Calculated properties

G0W0 with spin-orbit coupling predicts that Mg3Te2Se (Cc) has a computed band-gap energy of 3.85 eV.
HSE06 with spin-orbit coupling gives telluronevskite (Bi3TeSe2) (P-3m1) a computed band-gap energy of 0.00 eV.
HSE06 gives KCuHfS3 (Cmcm) a computed band-gap energy of 1.64 eV. Experiment gives it a band gap of 1.7 eV (powder, diffuse reflectance).
HSE06 gives Cd2Sn2SbP3 (C2) a computed band-gap energy of 0.77 eV.
HSE06 gives GaS (Pnnm) a computed band-gap energy of 2.65 eV. In experiments on GaS (β), the band gap is 2.5 eV (indirect).
DD-RSH-CAM with spin-orbit coupling predicts that ferroelectric LiNbO3 (R3c) has a computed band-gap energy of 6.01 eV. In experiments on it, the band gap is 3.9 eV.
r2SCANh predicts that Be15GaSi16As32 (I-4) has a computed band-gap energy of 0.00 eV.
HSE06 predicts that ErCuW2O8 (P-1) (remark: 4f levels left out) has a computed band-gap energy of 2.55 eV.
HSE06 gives La17Sn6WO36 (P1) a computed band-gap energy of 1.90 eV.
HSE06 predicts that AlGeP (P3m1) has a computed band-gap energy of 1.27 eV.
HSE06 predicts that Zr3V(P2O7)4 (P1) has a computed band-gap energy of 2.86 eV.
r2SCAN+U predicts that CoIn7V8O28 (P1) has a computed band-gap energy of 0.79 eV.